We ran GGA-PBE on Al3BiO6 in R3 and found that its average volume per atom is 10.3 Å3/atom.
When AlInO3 in P6_3/mmc (-0.5% uniaxial strain along [0001]) is calculated with r2SCAN meta-GGA, the average high-frequency dielectric constant is 3.633, the direction-averaged n(0) is 1.906 and the optical birefringence (extraordinary minus ordinary) is -0.063.
We ran r2SCAN meta-GGA on HgFe4Mn2Ge in R-3m (remark: not the ground state) and found that its DOS near EF (about ±0.2 eV) is 1.014 states/eV per atom, its spin polarization P close to the Fermi level is -50.86 % and its highest spin moment of any atom is 2.904 μB.
We ran r2SCAN meta-GGA on CdSnSTe in R3m (remark: doubtful) and found that its DOS near EF (about ±0.2 eV) is 0.044 states/eV per atom.
We ran revPBE on ordered Sn0.5Ge0.5Sb2Te4 in P2/m and found that its average volume per atom is 32.2 Å3/atom.
We ran GGA-PBE on copper indium oxide in P4mm and found that its DOS near EF (about ±0.2 eV) is 0.375 states/eV per atom and its mean Fermi speed is 4.864 10⁵ m/s.
We ran r2SCAN meta-GGA on Nb2HfCN2 in P3m1 (+2% biaxial strain in the (11-20) plane) and found that its DOS near EF (about ±0.2 eV) is 0.428 states/eV per atom, its E_strained − E_unstrained is 14.25 meV atom⁻¹ and its average in-plane stress (tensile positive) is 9.968 GPa.
We ran GGA-PBEsol on a nanosheet of SnSTe (on the lattice of MoSTe) and found that its nearest-neighbor distance averaged over all atoms is 2.791 Å, its z_max − z_min of the atomic positions is 4.706 Å and its average Sn-site bond length (6 nearest neighbors) is 2.922 Å.
We ran r2SCAN meta-GGA on ordered Sn0.25Ge0.125Si0.625 in Pm and found that its average volume per atom is 23.8 Å3/atom.
When Ga6Fe6Hf in Immm (+1.5% biaxial strain in the (001) plane) is calculated with LAK, the DOS near EF (about ±0.4 eV) is 0.374 states/eV per atom, the spin polarization P close to the Fermi level is 5.36 % and the highest spin moment of any atom is 2.561 μB.
When wolframite-type magnesium tungsten oxide is calculated with GGA-PBEsol, the cell length a is 4.689 Å, the lattice constant b is 5.682 Å, the cell parameter along the c axis is 4.933 Å, the density is 6.877 g cm⁻³, the nearest-neighbor distance averaged over all atoms is 1.882 Å and the interaxial angle β in the conventional cell is 90.58 degrees. Measurements on MgWO4 (P2/c) find a = 4.689, b = 5.675, c = 4.928 Å (wolframite, powder x-ray diffraction, on the paper's own axes) and a density of 6.89 g/cm³.
We ran DFT-LDA on Ba2SrPBi in P4/mmm and found that its G_Hill is 18.52 GPa, its polycrystalline Young's modulus (Hill) is 47.78 GPa, its elastic tensor component C11 is 70.92 GPa, its elastic tensor component C12 is 25.19 GPa, its elastic tensor component C13 is 15.65 GPa and its elastic tensor component C33 is 87.40 GPa.